r2SCAN gives RbTlIn2Cl4 [P2/m] (remark: without LO-TO splitting) a highest-frequency Γ mode without LO–TO splitting of 148 cm⁻¹. optB88-vdW gives Pt2AuAl [P4/mmm] (remark: without LO-TO splitting) a highest-frequency Γ mode without LO–TO splitting of 205 cm⁻¹. r2SCAN predicts that La2Y2O4TeSe [Amm2] (remark: without LO-TO splitting) has a highest-frequency Γ mode without LO–TO splitting of 576 cm⁻¹. r2SCAN predicts that Mg2CoSn [P63/mmc] (+2% axial strain along [11-20] at fixed cross-section) (remark: without LO-TO splitting) has a highest-frequency Γ mode without LO–TO splitting of 283 cm⁻¹. PET-MAD-S 1.6 (machine-learned potential) predicts that Au3Cu5 [Cmmm] (at 12 GPa) (remark: without LO-TO splitting) has a highest-frequency Γ mode without LO–TO splitting of 241 cm⁻¹. r²SCAN+D3(BJ) gives RbTaSBr4 [C2] (remark: without LO-TO splitting) a highest-frequency Γ mode without LO–TO splitting of 488 cm⁻¹. r2SCAN gives ordered In0.5AlGa0.5NSb [Pm] (remark: without LO-TO splitting) a highest-frequency Γ mode without LO–TO splitting of 737 cm⁻¹. HSE06 predicts that VAu3 [Pm-3m] (remark: without LO-TO splitting) has a highest-frequency Γ mode without LO–TO splitting of 169 cm⁻¹. PBEsol predicts that full-Heusler NbFe2Al [Fm-3m] (remark: without LO-TO splitting) has a highest-frequency Γ mode without LO–TO splitting of 347 cm⁻¹. PBEsol predicts that Li2TlGaTe4 [I-4] (-1% [001] uniaxial strain) (remark: without LO-TO splitting) has a highest-frequency Γ mode without LO–TO splitting of 342 cm⁻¹. HSE06 gives LaPd2GeSi [I4mm] (fixed LaCu2GeSi cell) (remark: without LO-TO splitting) a highest-frequency Γ mode without LO–TO splitting of 351 cm⁻¹. r2SCAN gives Ba2CoSbO6 [Fm-3m] (remark: not the ground state; doubtful: the run may have ended in a false, metastable or unconverged electronic or spin state; without LO-TO splitting) a highest-frequency Γ mode without LO–TO splitting of 573 cm⁻¹. PBEsol predicts that ZrPd3 [I4/mmm] (remark: without LO-TO splitting) has a highest-frequency Γ mode without LO–TO splitting of 187 cm⁻¹. HSE06 gives Ni2Ga2Sn [P-3m1] (remark: without LO-TO splitting) a highest-frequency Γ mode without LO–TO splitting of 260 cm⁻¹. r2SCAN predicts that NiCu2Sn4 [C2/m] (+2% axial strain along [001] at fixed cross-section) (remark: without LO-TO splitting) has a highest-frequency Γ mode without LO–TO splitting of 220 cm⁻¹. HSE06 predicts that BaPtSn [P-6m2] (remark: without LO-TO splitting) has a highest-frequency Γ mode without LO–TO splitting of 166 cm⁻¹. PET-MAD-S 1.6+D3(BJ) (machine-learned potential) predicts that Ba2HFBr2 [P-4m2] (remark: without LO-TO splitting) has a highest-frequency Γ mode without LO–TO splitting of 821 cm⁻¹. r2SCAN gives hexagonal cadmium selenide (-0.75% [11-20] uniaxial strain) (remark: without LO-TO splitting) a highest-frequency Γ mode without LO–TO splitting of 184 cm⁻¹. PBEsol predicts that ordered Ta0.5Nb0.5Ru [P4/mmm] (remark: without LO-TO splitting) has a highest-frequency Γ mode without LO–TO splitting of 206 cm⁻¹. r2SCAN gives defect chalcopyrite cadmium indium telluride [I-4] (under an applied pressure of 2 GPa) (remark: without LO-TO splitting) a highest-frequency Γ mode without LO–TO splitting of 185 cm⁻¹. In experiments on CdIn2Te4 (I-42m) at ambient pressure, the highest zone-centre phonon is 169 cm⁻¹ (infrared reflectivity). HSE06 gives niobium monoxide [Pm-3m] (+1% [111] uniaxial strain) (remark: without LO-TO splitting) a highest-frequency Γ mode without LO–TO splitting of 506 cm⁻¹. rVV10 gives NbSnS2Se2 [P-6m2] (under an applied pressure of 0.5 GPa) (remark: without LO-TO splitting) a highest-frequency Γ mode without LO–TO splitting of 348 cm⁻¹. r2SCAN gives CaAgP [P63/mmc] (remark: without LO-TO splitting) a highest-frequency Γ mode without LO–TO splitting of 265 cm⁻¹. r2SCAN gives NbMn4Al [F-43m] (remark: without LO-TO splitting) a highest-frequency Γ mode without LO–TO splitting of 414 cm⁻¹. SevenNet-0 (machine-learned potential) predicts that spinel MgV2O4 [Fd-3m] (+0.8% [001] uniaxial strain) (remark: not the ground state; without LO-TO splitting) has a highest-frequency Γ mode without LO–TO splitting of 587 cm⁻¹. HSE06+D3(BJ) predicts that AgRhF4 [Cmmm] (remark: without LO-TO splitting) has a highest-frequency Γ mode without LO–TO splitting of 562 cm⁻¹. PET-OMat-S (machine-learned potential) predicts that GeNb2GaSb2 [P-4m2] (remark: without LO-TO splitting) has a highest-frequency Γ mode without LO–TO splitting of 221 cm⁻¹. r²SCAN+rVV10 predicts that ZrGeS3Te [P3m1] (remark: without LO-TO splitting) has a highest-frequency Γ mode without LO–TO splitting of 359 cm⁻¹. PBEsol predicts that Y2S2Se [Immm] (remark: without LO-TO splitting) has a highest-frequency Γ mode without LO–TO splitting of 306 cm⁻¹. HSE06 predicts that Ag2GeTeO6 [R3] (fixed Ag2SiTeO6 cell) (remark: without LO-TO splitting) has a highest-frequency Γ mode without LO–TO splitting of 745 cm⁻¹. PET-OMat-S (machine-learned potential) gives Co4Zn [I4/m] (under an applied pressure of 16 GPa) (remark: without LO-TO splitting) a highest-frequency Γ mode without LO–TO splitting of 309 cm⁻¹. r2SCAN gives Sc5GaN6 [Pmmm] (remark: without LO-TO splitting) a highest-frequency Γ mode without LO–TO splitting of 681 cm⁻¹.